Computed values

Compound  Symmetry  Case  Method  Remark  Result  lab value
GdI3O9  P21/c  -  DFT (PBEsol)  -  atomic volume 14 A^3/atom  volume = 15.49 Å³/atom (diffraction)
MoIrRu3Ni3 intermetallic  P-4m2  fixed MoIrCo3Ni3 cell  DFT (PBEsol)  doubtful  electronic DOS in a window of about ±0.2 eV centered on the Fermi energy 0.997 states/eV per atom  -
Sc3Rh2Pt intermetallic  P4/mmm  (001) biaxial strain, ε = -1%  DFT (r2SCAN)  doubtful: the k-mesh, or the interpolation on it, may be too coarse  electronic DOS in a window of about ±0.2 eV centered on the Fermi energy 0.389 states/eV per atom; strain energy per atom 2.558 meV per atom; average in-plane stress (tensile positive) -2.579 GPa  -
Ir5Ru7 intermetallic  P3m1  -  PBEsol+DMFT  -  max. long-lived d moment (PM state) 0.118 μB; largest instantaneous d-electron local moment 1.586 μB; quasi-particle mass in units of the bare band mass 1.109  -
Cs2NaLaF6  I4/m  -  hybrid DFT (HSE06)  -  calculated E_gap 8.8 eV  -
ZrCu2Sn intermetallic  P6_3/mmc  (0001) biaxial strain, ε = -3.6%  SOGGA  -  atomic volume 16 A^3/atom  -
TaCo6Cu intermetallic  P4/mmm  -  rMS-RPBEl  -  electronic DOS in a window of about ±0.2 eV centered on the Fermi energy 0.650 states/eV per atom; spin polarization near the Fermi level -84.50 %; highest spin moment of any atom 1.750 μB  -
NaSbSeTe  R3m  -  hybrid DFT (HSE06)  -  calculated min. direct gap 1.716 eV  -